Calculated properties

With r2SCAN meta-GGA, we obtain for Ta2NbCN2 [Pm] an atomic volume of 12 Å3/atom.
Calculations on Si with GW (G0W0@PBE) yield a calculated bandgap of 1.1 eV. In the lab, it shows a band gap of 1.1 eV (diamond cubic).
With DFT (PBEsol), we obtain for zinc blende MgS (remark: without LO-TO splitting) a highest-frequency Γ mode without LO–TO splitting of 333 cm-1. As measured, MgS (Fm-3m) has a highest zone-centre phonon of 240 cm⁻¹ (infrared spectroscopy).
With DFT (PBEsol), we obtain for In3PAs2 [Pmm2] a formation energy per atom of -0.2 eV/atom.
Calculations on Hf2Ru3N5 [I4/mmm] with SCAN (remark: doubtful: it includes the strain energy of another functional's geometry) yield a formation energy per atom of -0.5 eV/atom.
Calculations on a sheet of MgP2ZrS6 with DFT (PBEsol) yield a N(E_F) of 0.510 states/eV per atom.
Calculations on a sheet of MgAl2H8 with DFT-LDA (remark: without LO-TO splitting) yield a highest-frequency Γ mode without LO–TO splitting of 2058 cm-1.
With PBEsol+D3, we obtain for Sn2GeSi3N8 [C2] (-1.6% biaxial strain in the (001) plane) a calculated E_g (direct) of 1.949 eV.
Calculations on Sn₄SSe₂Te [Pmm2] (-1% biaxial strain in the (001) plane) with PET-MAD-S 1.6 (machine-learned potential) yield an atomic volume of 28 Å3/atom.
With PW91, we obtain for AlCu [R3̄m] (+2.4% uniaxial strain along [0001]) an atomic volume of 14 Å3/atom. Measurements on unstrained AlCu (C2/m) find a volume of 14.03 Å³/atom (diffraction).
With MACE-MPA-0 (machine-learned potential), we obtain for YAl₂ [Fd3̄m] an atomic volume of 20 Å3/atom.
Calculations on LuNbO₄ [P4̄m2] with GW (G0W0@PBE) (remark: doubtful: the step to a band edge, which was taken from another method's bands, may not hold here) yield a calculated bandgap of 1.2 eV.